Calculated properties

MgZn2S3 in P3m1, +1% biaxial strain in the (0001) plane by DD-r²SCANH -> computed minimum direct band gap 4.074 eV
CuCNS in P63mc, +0.5% biaxial strain in the (10-10) plane by optPBE-vdW -> computed minimum direct band gap 2.266 eV; vs measured: CuCNS (rhombohedral beta-CuCNS, R3m): smallest direct gap = 3.84 eV (film, UV-vis absorption)
Sr$_{2}$LaTaO$_{6}$ in C2/m, no. 12 by mBJ -> computed minimum direct band gap 5.183 eV
LaAuOSe in P4/nmm, no. 129 by vdW-DF-C09 -> computed minimum direct band gap 0.548 eV
Ba2ZnSeO6 in Fm-3m, +2.4% biaxial strain in the (001) plane by HSE06 -> computed minimum direct band gap 1.477 eV, strain energy per atom 3.714 meV atom⁻¹, average in-plane stress (σ$_{xx}$ + σ$_{yy}$)/2 (tensile > 0) 1.998 GPa
BiInTe$_{3}$ in P2$_{1}$/m, no. 11 by PBE0-1/3 (remark: doubtful: the k-mesh, or the interpolation on it, may be too coarse) -> computed minimum direct band gap 1.707 eV
In4AsSb3 in Pmm2, -1% biaxial strain in the (001) plane by mBJ -> computed minimum direct band gap 0.184 eV
AgCuAl$_{2}$Se$_{4}$ in I$\bar{4}$, no. 82, at 4 GPa by PBE0-1/3 -> computed minimum direct band gap 3.815 eV